Computed values

Within optPBE-vdW, ordered Sn0.5Ge0.5S0.5Se1.5 [#11] (+3% equibiaxial strain in (100)) is found to have a theoretical band gap of 0.00 eV.
Within DD-PBE0, B2PAs [R3m] (+2.4% biaxial strain in the (10-10) plane, other dimensions held) is found to have a theoretical band gap of 1.43 eV.
Within QSGW, B1 Ga1 N2 [#187] is found to have a theoretical band gap of 3.65 eV.
Within LDA (VWN), Ir2 Pd1 Si2 [#164] is found to have a theoretical band gap of 0.00 eV.
Within PBEsol, Ge3 Pb1 Te4 [#6] is found to have a theoretical band gap of 0.45 eV.
PuPt2 [Fd-3m] was studied in HSE12, where its theoretical band gap equals 0.00 eV. In the lab, it shows a band gap of 0 eV (MgCu2 type, metallic, no gap).
La2Co2NiPt [Pmma] (Pmma order with 100% unlike pairs) was studied in GAM, where its theoretical band gap equals 0.00 eV.
Within WC, Al5 Cu2 [#139] (-2.25% equibiaxial strain in (100)) is found to have a theoretical band gap of 0.00 eV.
TaPt6Sn [P4/mmm] (-1.5% biaxial strain in the (001) plane) was studied in HSE06, where its theoretical band gap equals 0.00 eV.
Within DD-PBE0, NOBrF4 [I4cm] (at 1 GPa) is found to have a theoretical band gap of 4.14 eV.
Within LDA, Co3 Pt5 [#65] (nonmagnetic calculation) is found to have a theoretical band gap of 0.00 eV.
S7 Sn3 Ta1 Te1 [#156] was studied in HSE06+D3(BJ), where its theoretical band gap equals 0.00 eV.
Within HSE06, ScAuIn5 [P4/mmm] (-2% uniaxial strain along [001]) is found to have a theoretical band gap of 0.00 eV.
Within HSE06, CdGaAsSe [R3m] is found to have a theoretical band gap of 1.01 eV.
Within rSCAN, ordered In0.25Al0.75P0.75Sb0.25 [#25] (+2% [001] uniaxial strain, lateral dimensions fixed) is found to have a theoretical band gap of 1.14 eV.
Co1 Sn1 [#14] (at the lattice parameters of IrSn) was studied in r²SCAN, where its theoretical band gap equals 0.00 eV. Experimentally, unstrained Co1 Sn1 (P6/mmm) has a band gap of 0 eV (metallic, no gap).
Ba4 Bi1 I5 [#71] was studied in HSE06, where its theoretical band gap equals 1.88 eV.
Within rVV10, V2MoTe6 [C2/m] (+1.5% uniaxial strain along [100], other dimensions held) is found to have a theoretical band gap of 0.00 eV.
Within HSE06, SrAuCu4 [P-6m2] is found to have a theoretical band gap of 0.00 eV.
Within PBEsol, Co1 Cu5 Pd3 [#44] (under 20 GPa) is found to have a theoretical band gap of 0.00 eV.
Within HSE06, ordered WSe1.6Te0.4 [#156] (at the lattice parameters of Pt5Se8Te2) is found to have a theoretical band gap of 0.00 eV.
ordered PbMg0.5Zn1.5S3 [#6] was studied in HSE06, where its theoretical band gap equals 2.30 eV.
Within LDA, ordered Mg0.75Cd0.25F2 [#65] is found to have a theoretical band gap of 4.60 eV.
Within r2SCAN+SOC, Ag6 Au2 Bi1 [#71] (under 6 GPa) is found to have a theoretical band gap of 0.00 eV.
La3Rh2CdGa2 [Amm2] (on the lattice of La3Rh2InGa2) was studied in HSE06, where its theoretical band gap equals 0.00 eV.
CeLi2In [P4/mmm] was studied in HSE06, where its theoretical band gap equals 0.00 eV.
Ta1 V4 Zr1 [#8] was studied in HSE06, where its theoretical band gap equals 0.00 eV.
Within r2SCAN+D3(BJ), Mo3 Pt1 S7 Te1 [#6] (uniaxially strained by +2.4% along [100]) is found to have a theoretical band gap of 0.00 eV.
Within HSE06, As1 Bi1 Cs3 K2 Rb1 [#156] is found to have a theoretical band gap of 0.44 eV.
Within LDA, S1 Se5 Sn1 Zr2 [#156] is found to have a theoretical band gap of 0.25 eV.
Ti5In2N3 [R-3m] was studied in BEEF-vdW, where its theoretical band gap equals 0.00 eV.
Pt2ZnGe2 [P-3m1] (at 8 GPa) was studied in HSEsol, where its theoretical band gap equals 0.00 eV.